{"formula": "TiP3O9", "sg": "Cc", "xc": "r2SCAN", "volume [Å³ per atom]": 13, "lab value": "volume = 12.60 Å³/atom (298 K, diffraction)"}
{"formula": "CaMgZnP2", "sg": "P3m1", "xc": "TASK", "calculated band gap [eV]": 2.1}
{"formula": "Ti3GeO8", "sg": "Cmmm, no. 65", "xc": "TASK", "calculated excess of the least direct gap over the band gap in TASK [eV]": 0.00}
{"formula": "MnPtAsO6", "sg": "P-31c, no. 163", "xc": "r2SCAN", "energy of formation [eV per atom]": -1.3}
{"formula": "Ca3ZnO", "sg": "Imma", "case": "(130) surface", "xc": "r2SCAN", "work function [eV]": 2.7}
{"formula": "SrMg2F6", "sg": "P-31m, no. 162", "xc": "r2SCAN", "calculated band gap [eV]": 8.0}
{"formula": "Ag2ZnSiS4", "sg": "I-42m, no. 121", "xc": "r2SCAN", "calculated band gap [eV]": 1.7, "lab value": "Ag2ZnSiS4 (Pc): optical gap = 3.28 eV"}
{"formula": "Cu2CdSiSe4", "sg": "I-42m, no. 121", "xc": "r2SCANh", "volume [Å³ per atom]": 22}